Computed values

When β-Ga2Se3 (space group Cc) is calculated with PET-OMAD-S (machine-learned potential), the shear modulus (Hill average) is 22.75 GPa, the Young's modulus (Hill average) is 54.79 GPa, the Poisson's ratio (Hill average) is 0.204, the longitudinal speed of sound in a polycrystal is 3.462 km/s, the transverse speed of sound in a polycrystal is 2.111 km/s and the elastic Debye temperature is 239.0 K. Experiment gives Ga2Se3 (F-43m) a Young's modulus of 60.5 GPa (Berkovich nanoindentation). We ran DFT (LDA) on Cu₂TlGaSe₄ (space group I4̄2m) and found that its shear modulus (Hill average) is 24.52 GPa, its Young's modulus (Hill average) is 65.68 GPa, its elastic constant C11 is 88.37 GPa, its elastic constant C12 is 57.66 GPa, its elastic constant C13 is 58.69 GPa and its elastic constant C33 is 86.56 GPa. When Hf₄PdPt₃Ge₄ (space group P4̄3m) is calculated with PET-MAD-S 1.6 (machine-learned potential), the shear modulus (Hill average) is 55.71 GPa, the Young's modulus (Hill average) is 148.8 GPa, the elastic constant C11 is 198.7 GPa, the elastic constant C12 is 127.2 GPa, the elastic constant C44 is 75.05 GPa and the Poisson's ratio (Hill average) is 0.336. We ran MACE-MPA-0 (machine-learned potential) on VWSi2C4 (space group P3m1) and found that its shear modulus (Hill average) is 45.68 GPa, its Young's modulus (Hill average) is 126.8 GPa, its elastic constant C11 is 297.3 GPa, its elastic constant C12 is 133.2 GPa, its elastic constant C13 is 138.7 GPa and its elastic constant C33 is 285.7 GPa. When Sc₂CF₂ (space group R3̄m) is calculated with PET-MAD-S 1.6+D3(BJ) (machine-learned potential), the shear modulus (Hill average) is 38.30 GPa, the Young's modulus (Hill average) is 96.59 GPa, the elastic constant C11 is 248.3 GPa, the elastic constant C12 is 49.97 GPa, the elastic constant C13 is 18.54 GPa and the elastic constant C33 is 65.23 GPa. We ran PET-MAD-S 1.6 (machine-learned potential) on NbZrTa₂Si₂ (space group Fmm2) and found that its shear modulus (Hill average) is 101.6 GPa, its Young's modulus (Hill average) is 251.7 GPa, its Poisson's ratio (Hill average) is 0.238, its longitudinal speed of sound in a polycrystal is 5.460 km/s, its transverse speed of sound in a polycrystal is 3.201 km/s and its elastic Debye temperature is 412.5 K. We ran MACE-MPA-0 (machine-learned potential) on Cs₃La₃TeS₅ (space group Cm) and found that its shear modulus (Hill average) is 12.28 GPa, its Young's modulus (Hill average) is 32.33 GPa, its highest zone-centre vibration of the computed cell is 218.6 cm⁻¹, its energy of mixing from CsLaTe2 and CsLaS2 in the R3m structure is 17.62 meV/atom, its Poisson's ratio (Hill average) is 0.316 and its longitudinal speed of sound in a polycrystal is 3.244 km/s. We ran SevenNet-0+D3(BJ) (machine-learned potential) on Li₄BaSb₂ (space group R3̄m) and found that its shear modulus (Hill average) is 17.01 GPa, its Young's modulus (Hill average) is 43.79 GPa, its elastic constant C11 is 70.40 GPa, its elastic constant C12 is 27.46 GPa, its elastic constant C13 is 15.61 GPa and its elastic constant C33 is 55.08 GPa.